| compound | symmetry | system | method | remark | highest Γ-point phonon frequency [1/cm] | measured |
|---|---|---|---|---|---|---|
| Ca3SiO | Imma | -1% biaxial strain in the (001) plane | PET-MAD-S 1.6 (machine-learned potential) | without LO-TO splitting | 411 | - |
| trigonal Pb$_{2}$SnS$_{2}$Te | P$\bar{3}$m1, no. 164 | under 4 GPa | PBEsol | without LO-TO splitting | 233 | - |
| cubic ScZrRuFe | F$\bar{4}$3m, no. 216 | -0.75% (001) biaxial strain | HSE06 | without LO-TO splitting | 282 | - |
| trigonal ordered Zr$_{0.5}$Hf$_{0.5}$S$_{1.5}$Te$_{0.5}$ | P3m1, no. 156 | +1% (0001) biaxial strain | rVV10 | without LO-TO splitting | 304 | - |
| wurtzite boron phosphide | P6$_{3}$mc, no. 186 | +2.25% (11$\bar{2}$0) biaxial strain | PET-OMAD-S (machine-learned potential) | without LO-TO splitting | 772 | unstrained BP (zinc blende, F-43m): highest zone-centre phonon 794 cm⁻¹ (300 K, Raman scattering) |
| cubic KBaBi | F$\bar{4}$3m, no. 216 | - | PBEsol | without LO-TO splitting | 110 | - |
| trigonal HgAs$_{2}$ | P$\bar{3}$m1, no. 164 | - | LDA | without LO-TO splitting | 225 | - |
| orthorhombic ordered Sn$_{0.5}$Si$_{0.5}$O$_{2}$ | Cmmm, no. 65 | - | r²SCAN | without LO-TO splitting | 858 | - |